{"compound": "Ti2CN", "space_group": "R-3m", "system": "[1-100] axis strained uniaxially by -1.2%", "method": "PET-OMat-S (machine-learned potential)", "average volume per atom [Å^3/atom]": 9.8}
{"compound": "potassium hexafluorotantalate(V) (KTaF6)", "space_group": "P42/mcm", "method": "DFT-PBEsol", "average volume per atom [Å^3/atom]": 17.0}
{"compound": "titanium (Ti)", "space_group": "Fm-3m", "method": "DFT-PBE", "average volume per atom [Å^3/atom]": 17.4, "experimental value": "Ti (P63/mmc): volume = 17.66 Å³/atom (diffraction)"}
{"compound": "Pb2TiSnO6", "space_group": "P4mm", "system": "-1% biaxial strain in the (001) plane", "method": "MACE-MPA-0 (machine-learned potential)", "remark": "doubtful: it relaxed to a cell whose proportions differ from the given one's by over 8%", "average volume per atom [Å^3/atom]": 14.9}
{"compound": "Sn3SeTe2", "space_group": "P-3m1", "method": "DFT-PBEsol", "average volume per atom [Å^3/atom]": 29.2}
{"compound": "ordered In0.75Al0.25N", "space_group": "C2/m", "method": "DFT (LDA)", "average volume per atom [Å^3/atom]": 11.5}
{"compound": "PdNiGe2", "space_group": "Pmn21", "system": "+1.5% biaxial strain in the (001) plane", "method": "DFT-PBEsol", "average volume per atom [Å^3/atom]": 14.7}
{"compound": "ordered ZnS0.5Se0.5", "space_group": "I212121", "method": "Stillinger-Weber (force field)", "average volume per atom [Å^3/atom]": 21.5}